Crystal, Space group, System, Method, Remark, Result, experiment
rutile GeO2, P42/mnm, +4.5% shear strain between [001] and [100], GLLB-SC, -, theoretical band-gap energy 3.56 eV, "unstrained GeO2 (rutile, P42/mnm): band gap 4.68 eV"
Ni2CoIn3, Cmmm, -, DFT-LDA, -, density of states N(E) averaged over approximately EF ± 0.2 eV 0.611 states/eV per atom, -
B4 MgSe, -, -, HSE06 hybrid DFT, -, theoretical band-gap energy 3.67 eV, "MgSe (zinc blende, F-43m): band gap 4.05 eV (300 K)"
antiperovskite Sr3SnO, -, ε_biax = +2.4% in the (001) plane, DFT (PBEsol), -, average volume per atom 27.4 A^3/atom, -
BaAg2SiS2Te2, C2, -, HSE06 hybrid DFT, -, theoretical band-gap energy 1.72 eV, -
In4GaSb3As2, R3m, -, DFT (PBEsol), without LO-TO splitting, highest-frequency Γ mode without LO–TO splitting 237 cm⁻¹, -
Na3BrF2, P-3m1, -, PET-MAD-S 1.6 (machine-learned potential), without LO-TO splitting, highest-frequency Γ mode without LO–TO splitting 304 cm⁻¹, -
Na2ZnSnSeS3, Cm, -, r2SCAN+D3(BJ), doubtful: it includes the strain energy of another functional's geometry, excess enthalpy over a mechanical mixture of I-42m Na2ZnSnS4 and I-42m Na2ZnSnSe4 2.205 meV/atom, -
Hf4Nb4InSn, Cmmm, -, optB86b-vdW, -, average volume per atom 20.0 A^3/atom, -
fcc Ru, -, -, GFN1-xTB (tight binding), -, average volume per atom 14.0 A^3/atom, Ru (P63/mmc): volume 13.57 Å³/atom (diffraction)
SrPdCu2, R-3m, -, MACE-MPA-0 (machine-learned potential), without LO-TO splitting, highest-frequency Γ mode without LO–TO splitting 190 cm⁻¹, -
KBiHf2O6, P4mm, -, HSE06 hybrid DFT, -, theoretical direct band gap 4.578 eV, -
BNbO4, I-4, -, vdW-DF3-opt1, -, lowest Γ-point phonon frequency excluding acoustic modes (imaginary reported as negative) 46.73 cm⁻¹, -
Ir2CuZn, P4mm, +0.75% [100] uniaxial strain, MACE-MPA-0 (machine-learned potential), -, average volume per atom 13.7 A^3/atom, -
VZrCN, P4/nmm, -, MACE-MPA-0 (machine-learned potential), -, ΔHf -1.03 eV atom⁻¹, -
Cd3Hg2S5, R3m, -, HSE06 hybrid DFT, -, ΔHf -0.57 eV atom⁻¹, -
Al2Te5, I4/m, using the In2Te5 cell parameters, HSE06 hybrid DFT, -, theoretical band-gap energy 1.92 eV, -
Mg4Ag3PtSb4, P-43m, -, HSE06 hybrid DFT, -, density of states N(E) averaged over approximately EF ± 0.4 eV 0.150 states/eV per atom, -
ZnTe, P3m1, -, HSE06 hybrid DFT, -, theoretical direct band gap 2.246 eV, "ZnTe (sphalerite, F-43m): band gap 2.25 eV (at Γ)"
TaNb5S6, P-31m, ε_biax = +3% in the (0001) plane, r2SCAN meta-GGA, doubtful, energy difference ΔE with respect to the unstrained lattice 24.15 meV/atom, -
Al2NP, P3m1, +0.8% biaxial strain in the (11-20) plane, GAM, -, theoretical band-gap energy 0.00 eV, -
In3GaN2SbP, Cm, -, HSE06 hybrid DFT, -, theoretical band-gap energy 0.00 eV, -
hexagonal LiIO3, -, at p = 10 GPa, DFT-LDA, -, average volume per atom 10.5 A^3/atom, LiIO3 (P63) at ambient pressure: volume 13.44 Å³/atom (diffraction)
Ga4Al3NAs6, R3m, using the Ga4Al3NP6 cell parameters, PET-MAD-S 1.6 (machine-learned potential), without LO-TO splitting, highest-frequency Γ mode without LO–TO splitting 650 cm⁻¹, -